Computed values

compound	symmetry	expt.	theory	double refraction	refractive index
monoclinic Y3Sn2SbTe8	C2/m, no. 12	-	r2SCAN, of the electrons alone, at long wavelengths	0.255	3.475
cubic BaSr3Sc2Ta2O12	Pn-3, no. 201	-	r2SCAN, of the electrons alone, at long wavelengths	0.000	2.088
chalcopyrite ZnSiAs2	I-42d	refractive index = 3.19 (chalcopyrite, at 10600 nm)	r2SCANh, of the electrons alone, at long wavelengths	0.023	3.195
rhombohedral LuY(BO3)2	R-3, no. 148	-	r2SCAN0, of the electrons alone, at long wavelengths	0.069	1.728
LiHoMgWN4	P21/c	-	r2SCAN, of the electrons alone, at long wavelengths	0.164	2.274
monoclinic Al2O3	C2/m, no. 12	Al2O3 (phase not stated): refractive index = 1.8 (at 589 nm); Al2O3 (sapphire, R-3c): size of the birefringence = 0.008 (single crystal, at 1053 nm)	r2SCAN, of the electrons alone, at long wavelengths	0.016	1.709
rhombohedral BaTiO3	-	BaTiO3 (P4mm): refractive index = 2.4 (average index); BaTiO3 (tetragonal, P4mm): size of the birefringence = 0.073 (single crystal, 293 K, average of four crystals, optically negative)	r2SCAN, of the electrons alone, at long wavelengths	0.109	2.290
A-type Dy2O3	-	Dy2O3 (Ia-3): refractive index = 1.9757 (single crystal, at 589.3 nm, small-prism refractometry)	r2SCAN, of the electrons alone, at long wavelengths	0.041	2.041